Crystal & Symmetry & System & Method & Remark & Result & lab value \\
\hline
Sr₃Ta₂TiO₉ & P3̄m1 & - & r2SCAN & - & lattice constant a 5.649 Å; lattice constant c 6.925 Å; density 7.085 g/cm³; mean distance to the nearest neighbour 2.152 Å; shortest distance from Ti to its first shell of neighbours 1.996 Å; longest distance from Ti to its first shell of neighbours 1.996 Å & - \\
Ge3Sn4 & P-3m1 & - & r2SCAN & - & lattice constant a 4.118 Å; lattice constant c 11.79 Å; density 6.646 g/cm³; mean distance to the nearest neighbour 2.857 Å; shortest distance from Sn to another atom 2.827 Å & - \\
Ru2BiO6 & P-31m & +1% biaxial strain in the (0001) plane & r2SCAN & - & lattice constant a 5.296 Å; lattice constant c 4.676 Å; density 7.412 g/cm³; mean distance to the nearest neighbour 2.006 Å; shortest distance from O to its first shell of neighbours 1.961 Å; longest distance from O to its first shell of neighbours 1.961 Å & - \\
α-ditantalum carbide & - & - & r2SCAN & - & lattice constant a 3.110 Å; lattice constant c 4.943 Å; density 15.00 g/cm³; mean distance to the nearest neighbour 2.190 Å & a = 3.103, c = 4.938 Å (β, hexagonal), density 14.8 g/cm³ (Mo2C type, pycnometer) \\
Ga₂AlN₂P & Imm2 & - & r2SCAN & - & lattice constant a 3.396 Å; lattice constant b 10.14 Å; lattice constant c 4.792 Å; density 4.538 g/cm³; mean distance to the nearest neighbour 1.989 Å & - \\
Na₃InCl₆ & R3 & at 4 GPa & HSE06 & - & lattice constant a 6.652 Å; lattice constant c 17.58 Å; density 2.931 g/cm³; mean distance to the nearest neighbour 2.538 Å; shortest distance from In to its first shell of neighbours 2.483 Å; longest distance from In to its first shell of neighbours 2.515 Å & - \\
Y4Rh3Pt & P4/mmm & +1% biaxial strain in the (110) plane & r2SCAN & - & lattice constant a 4.842 Å; lattice constant c 6.974 Å; density 8.732 g/cm³; mean distance to the nearest neighbour 2.980 Å; shortest distance from Y to its first shell of neighbours 2.977 Å; longest distance from Y to its first shell of neighbours 2.990 Å & - \\
HfTi₂Cr₂N₅ & R3̄m & - & PBEsol & not the ground state & lattice constant a 3.035 Å; lattice constant c 35.19 Å; density 7.956 g/cm³; mean distance to the nearest neighbour 2.087 Å & - \\
Li₇Mn₅O₁₂ & P2/m & (100) in-plane biaxial strain of -3% & PBEsol & - & lattice constant a 4.911 Å; lattice constant b 8.179 Å; lattice constant c 4.850 Å; density 4.614 g/cm³; mean distance to the nearest neighbour 1.920 Å; shortest distance from Mn to its first shell of neighbours 1.869 Å & - \\
TiW₂Al₆ & C222 & at 9 GPa & r2SCAN & - & lattice constant a 4.787 Å; lattice constant b 8.266 Å; lattice constant c 6.706 Å; density 7.226 g/cm³; mean distance to the nearest neighbour 2.587 Å; shortest distance from Ti to its first shell of neighbours 2.665 Å & - \\
Al3B5N5As3 & P3m1 & - & r2SCAN+rVV10 & - & lattice constant a 2.801 Å; lattice constant c 26.44 Å; density 3.972 g/cm³; mean distance to the nearest neighbour 1.892 Å & - \\
GeIBr₂ & C2/m & - & HSE06+D3 & - & lattice constant a 7.241 Å; lattice constant b 12.04 Å; lattice constant c 8.204 Å; density 3.544 g/cm³; mean distance to the nearest neighbour 2.345 Å; β of the conventional cell 109.6 ° & - \\
Ta₈Hg & I4/mmm & - & r2SCAN & - & lattice constant a 9.759 Å; lattice constant c 3.458 Å; density 16.62 g/cm³; mean distance to the nearest neighbour 2.845 Å; shortest distance from Hg to its first shell of neighbours 2.920 Å; longest distance from Hg to its first shell of neighbours 3.458 Å & - \\
Fe₆Pd₅Ni & Immm & - & r2SCAN & - & lattice constant a 3.768 Å; lattice constant b 7.462 Å; lattice constant c 11.35 Å; density 9.637 g/cm³; mean distance to the nearest neighbour 2.615 Å & - \\
In₃AlSb₄ & P1̄ & C2/m configuration, 42% heteroatomic pairs & PBEsol & - & lattice constant a 4.155 Å; lattice constant b 7.290 Å; lattice constant c 7.380 Å; density 6.754 g/cm³; mean distance to the nearest neighbour 2.911 Å & - \\
Pb₂Cd₂S₃Te & P4mm & - & r2SCAN & - & lattice constant a 4.311 Å; lattice constant c 11.45 Å; density 6.738 g/cm³; mean distance to the nearest neighbour 2.634 Å & - \\
Ge₂SnTe₄ & C2/m & (001) in-plane biaxial strain of -1.6% & r2SCAN & - & lattice constant a 15.70 Å; lattice constant b 4.041 Å; lattice constant c 7.349 Å; density 6.142 g/cm³; mean distance to the nearest neighbour 2.889 Å; shortest distance from Te to its first shell of neighbours 2.814 Å & - \\
Au₂PSe & R3̄m & - & PBEsol & - & lattice constant a 3.711 Å; lattice constant c 18.29 Å; density 11.51 g/cm³; mean distance to the nearest neighbour 2.592 Å & - \\
Ce₃Ni₂B₂N₃ & I4/mmm & (001) in-plane biaxial strain of +0.5% & r2SCAN & - & lattice constant a 3.581 Å; lattice constant c 20.13 Å; density 7.736 g/cm³; mean distance to the nearest neighbour 2.015 Å; shortest distance from N to its first shell of neighbours 1.466 Å; longest distance from N to its first shell of neighbours 2.564 Å & unstrained Ce3Ni2B2N3 (I4/mmm): a = 3.582, c = 20.283 Å (diffraction) \\
Fe12GaGe3 & Imm2 & no spin & PBEsol & - & lattice constant a 5.000 Å; lattice constant b 7.959 Å; lattice constant c 8.660 Å; density 9.230 g/cm³; mean distance to the nearest neighbour 2.447 Å & - \\
Pt₂Ni₃TiAl₆ & Amm2 & +2.25% uniaxial deformation along [100] & r2SCAN & - & lattice constant a 2.909 Å; lattice constant b 6.497 Å; lattice constant c 17.12 Å; density 7.962 g/cm³; mean distance to the nearest neighbour 2.530 Å; shortest distance from Pt to its first shell of neighbours 2.591 Å & - \\
CaFe2BiO6 & R3 & spins alternating (0001) planes & r2SCAN & - & lattice constant a 5.471 Å; lattice constant c 13.28 Å; density 6.609 g/cm³; mean distance to the nearest neighbour 2.009 Å & - \\
C₁₀H₁₂N₂ & Cc & at 1.5 GPa & r2SCAN+D3(BJ) & - & lattice constant a 4.720 Å; lattice constant b 16.56 Å; lattice constant c 9.802 Å; density 1.399 g/cm³; mean distance to the nearest neighbour 1.126 Å; shortest distance from H to its first shell of neighbours 1.039 Å & C10H12N2 (Cc): a = 5.113, b = 16.402, c = 10.171 Å (single crystal, 100 K, single-crystal X-ray diffraction, on the paper's own axes) \\
PbBPO5 & P3121 & - & r2SCAN & - & lattice constant a 6.921 Å; lattice constant c 6.880 Å; density 5.742 g/cm³; mean distance to the nearest neighbour 1.618 Å; shortest distance from P to its first shell of neighbours 1.503 Å; longest distance from P to its first shell of neighbours 1.581 Å & a = 6.851, c = 6.821 Å (diffraction) \\